DFT results

crystal; symmetry; case; experimental value; functional; remark; ω_max(Γ) [1/cm]
trigonal barium iron lead oxide (Ba3Fe2PbO9); P-3m1, No. 164; -; -; DFT-PBEsol; "not the ground state; without LO-TO splitting"; 512
tetragonal Cu3AsTe4; I-42m, No. 121; -2% uniaxial strain along [100]; -; DFT-PBEsol; without LO-TO splitting; 198
tetragonal Nb-Ti-Ru compound NbTi2Ru3; P4/mmm, No. 123; -; -; DFT-HSE06; without LO-TO splitting; 348
FeB-type TiSi; Pnma; -; -; PET-MAD-S 1.6 (machine-learned potential); without LO-TO splitting; 448
monoclinic barium calcium oxide (Ba2CaO3); C2/c, No. 15; -; -; r²SCAN+D4; without LO-TO splitting; 574
Ruddlesden-Popper strontium orthotitanate; -; +1.2% shear strain between [110] and [001]; unstrained Sr2TiO4 (I4/mmm): highest zone-centre phonon = 578 cm⁻¹ (powder, Raman); DFT-PBEsol; without LO-TO splitting; 558
Cu2CdGeSeTe3; Cm; +0.75% biaxial strain in the (001) plane; -; DFT-r2SCAN; without LO-TO splitting; 232
hexagonal HfZrCSb; P63mc, No. 186; -; -; PET-OMat-S (machine-learned potential); without LO-TO splitting; 544